Task: estimate the HSE result for SnPdBaSi2 (#107) (keeping the BaPdGeSi2 lattice).
Answer: density of states N(E) averaged over approximately EF ± 0.2 eV 0.274 states/eV per atom

Q: What does GGA-PBEsol give for vanadium (#223)?
A: The volume is 13.2 Å3/atom.
Experiment gives V (Im-3m) a volume of 13.83 Å³/atom (diffraction).

Q: What does HSE give for V2W2C3 (Imm2)?
A: The theoretical bandgap energy is 0.00 eV.

Task: estimate the PBEsol+D3 result for AgCu2 (#164).
Answer: ΔEf 0.04 eV per atom

Q: What does optB88-vdW give for Ge3C (#160) (-2.25% uniaxial strain parallel to [11-20])?
A: The density of states N(E) averaged over approximately EF ± 0.2 eV is 0.146 states/eV per atom.

Q: What does GGA-PBEsol give for AlInPAs (#25) (-0.75% uniaxial strain parallel to [001])?
A: The theoretical smallest direct gap is 0.866 eV.

Q: What does r²SCAN+SOC give for TiWNbC3 (#8)?
A: The volume is 10.9 Å3/atom.

Task: estimate the rVV10 result for Cl3F (Cmc21) (at 4 GPa).
Answer: volume 19.3 Å3/atom

Task: estimate the DD-r²SCANH result for SrOCl (#12).
Answer: theoretical smallest direct gap 6.916 eV

Task: estimate the LDA+SOC result for lead tetrachloride (#15).
Answer: volume 26.7 Å3/atom
In experiments on PbCl4 (C2/c), the volume is 30.40 Å³/atom (150 K, diffraction).

Q: What does PET-MAD-S 1.6+D3(BJ) (machine-learned potential) give for MgCdSeTe (#24)?
A: The min. optical phonon freq. at Γ (imag. as negative) is 47.49 cm⁻¹, the Tr(κL)/3 at 300 K is 4.458 W/mK and the lattice thermal conductivity (κxx + κyy + κzz)/3 at 300 K with one isotope per element is 4.565 W/mK.

Q: What does GGA-PBEsol give for InPOS3 (#1)?
A: The Debye temperature from elastic wave velocities is 223.8 K.

Q: What does r²SCAN+rVV10 give for Pt3Ru (#221)?
A: The density of states N(E) averaged over approximately EF ± 0.2 eV is 1.425 states/eV per atom, the average band velocity magnitude at EF is 3.524 10⁵ m/s, the direction-averaged ωp is 7.753 eV and the ρ0λ averaged over transport directions is 4.365 10⁻¹⁶ Ω m².

Task: estimate the r²SCAN+rVV10 result for Fe2MgO3 (#71) (remark: doubtful: the run may have ended in a false, metastable or unconverged electronic or spin state).
Answer: density of states N(E) averaged over approximately EF ± 0.4 eV 0.378 states/eV per atom and spin polarization near the Fermi level -99.99 %

Q: What does PET-MAD-S 1.6 (machine-learned potential) give for La3KCs2Se6 (#12)?
A: The ΔEf is -2.11 eV per atom.

Task: estimate the HSE result for NbTiPb2O6 (#123) (+2% biaxial strain parallel to (001), zero out-of-plane strain).
Answer: min. optical phonon freq. at Γ (imag. as negative) -69.88 cm⁻¹